Computed values

- ordered Hg0.25Mg0.75Se (P-43m, No. 215): DFT (r2SCAN) average high-frequency dielectric constant 5.349, polarization-averaged long-wavelength refractive index 2.313, optical birefringence (extraordinary minus ordinary) 0.000
- NaSnH (P21/m): DFT (PBEsol) softest optical mode frequency at q = 0 (negative if unstable) 83.29 cm^-1
- SOF2 (Pca21): r²SCAN+D3(BJ) (remark: without LO-TO splitting) ω_max(Γ) 1285 cm^-1
- Ga3AlP2As2 (Fmm2, No. 42): r²SCAN+D3(BJ)-ATM average high-frequency dielectric constant 9.588, polarization-averaged long-wavelength refractive index 3.096
- Ti8Mo2CoNi (I4/mmm): DFT (LDA) (remark: doubtful: it includes the strain energy of another functional's geometry) formation energy from the elements -0.16 eV/atom
- GaAl2As2Sb (I-4m2, No. 119): DFT (PBEsol) (remark: doubtful) average high-frequency dielectric constant 12.29, polarization-averaged long-wavelength refractive index 3.506
- L12 ZrRh3: DFT (r2SCAN) softest optical mode frequency at q = 0 (negative if unstable) 153.7 cm^-1
- Cs5AgO2Te (P4/mmm, No. 123): DFT (PBEsol) (remark: without LO-TO splitting) ω_max(Γ) 514 cm^-1
- CaLaNO (R3m, No. 160): PET-OMat-S (machine-learned potential) volume 16.8 Å3/atom
- Sn3MgO4 (Amm2, No. 38), +1.5% shear strain between [010] and [100]: rVV10 softest optical mode frequency at q = 0 (negative if unstable) 73.98 cm^-1
- BiAlSb2S6 (R3m, No. 160): r²SCAN+D3(BJ) softest optical mode frequency at q = 0 (negative if unstable) 18.96 cm^-1
- Sn4PbSe5 (I4/m, No. 87): DFT (PBEsol) softest optical mode frequency at q = 0 (negative if unstable) 15.85 cm^-1
- Cu3Au-type ZrPt3, +0.75% biaxial strain in the (001) plane: r²SCAN+rVV10 DOS within ~0.2 eV of E_F 0.142 states/eV per atom, total energy per atom referenced to zero strain 2.016 meV atom⁻¹, average in-plane normal stress (+ tensile, − compressive) 2.640 GPa
- Zr2AgAl (P4/mmm, No. 123): DFT (LDA) DOS within ~0.2 eV of E_F 0.750 states/eV per atom, average electron speed at the Fermi level 3.798 10⁵ m/s
- Fe4Ga3 (I4/mmm, No. 139): DFT (r2SCAN) softest optical mode frequency at q = 0 (negative if unstable) 104.2 cm^-1
- ZrV2CuN (P4/mmm): DFT (r2SCAN) formation energy from the elements -0.62 eV/atom
- Bi4O7 (P-1, No. 2), +1% biaxial strain in the (001) plane: GW (G₀W₀@r²SCAN) calculated band-gap energy 2.33 eV; vs experiment: unstrained Bi4O7 (P-1): band gap = 1.82 eV (powder, UV-vis diffuse reflectance)
- PdNiSn (P4/nmm, No. 129): DFT (r2SCAN) softest optical mode frequency at q = 0 (negative if unstable) 54.44 cm^-1
- Hf2TiGeO8 (C222, No. 21), on the lattice of Hf2SnGeO8: PBEsol+U calculated band-gap energy 3.05 eV
- Co2Sn2Si (P-3m1, No. 164): MS2 calculated band-gap energy 0.00 eV
- LaRhBiO6 (P312, No. 149): hybrid DFT (HSE06) formation energy from the elements -1.56 eV/atom
- VWTaRu (F-43m): OFR2 DOS within ~0.2 eV of E_F 0.760 states/eV per atom
- CsMgZn3P3 (Pmm2, No. 25): DFT (r2SCAN) (remark: without LO-TO splitting) ω_max(Γ) 383 cm^-1
- Mg2Al3InO8 (Cm, No. 8): hybrid DFT (HSE06) (remark: doubtful) hole effective mass (harmonic mean over directions) 2.100 mₑ